DFT-LDA gives fluorite-type SnO2 (No. 225) a V/N of 10.7 Å³ per atom. When SnO2 (P42/mnm) is measured, the volume is 11.91 Å³/atom (diffraction).

DFT (PBEsol) gives Pb3Ge2Te5 (R-3m) (+1% biaxial strain in the (10-10) plane) a V/N of 30.5 Å³ per atom.